Simulation summary

HSE06 run on Ba₄Te₃O (Pm3̄m) finished: computed bandgap energy = 1.87 eV
optB88-vdW run on Ba₂LaRuO₆ (R3̄), uniaxial strain ε = -2% along [112̄0] (remark: not the ground state) finished: computed bandgap energy = 0.16 eV
DD-r²SCANH+SOC run on Sr₂ScNbO₆ (Fm3̄m), constrained to the Sr₂AlNbO₆ lattice finished: computed bandgap energy = 5.37 eV
PBEsol run on BeAu₂GeO₄ (I4̄) finished: computed bandgap energy = 0.00 eV
r²SCANh run on BaSrBiF (P4/nmm) finished: computed bandgap energy = 1.55 eV
r²SCAN+SOC run on Ti₂FeH₂ (I4/mmm) finished: computed bandgap energy = 0.00 eV
DSH run on PbBrI (P21/m), +2% biaxial strain in the (100) plane, other dimensions held finished: computed bandgap energy = 3.86 eV
HSE06 run on Cd4Hg2S4TeSe (P1), +4.5% biaxial strain in the (001) plane, other dimensions held finished: computed bandgap energy = 0.94 eV
DD-RSH-CAM run on ZrGeC2 (P3m1) finished: computed bandgap energy = 1.83 eV
HSE06 run on TiAs (titanium monoarsenide) (P6̄m2), under biaxial strain of -3% in the (0001) plane finished: computed bandgap energy = 0.00 eV [lab value: unstrained TiAs (P63/mmc): band gap 0 eV (metallic, no gap)]
HSE06 run on SrSO₄ (strontium sulphate) (I4₁/amd), constrained to the CaSO₄ lattice finished: computed bandgap energy = 8.48 eV
LDA (VWN) run on CaRuPtSi₂ (I4̄m2) finished: computed bandgap energy = 0.00 eV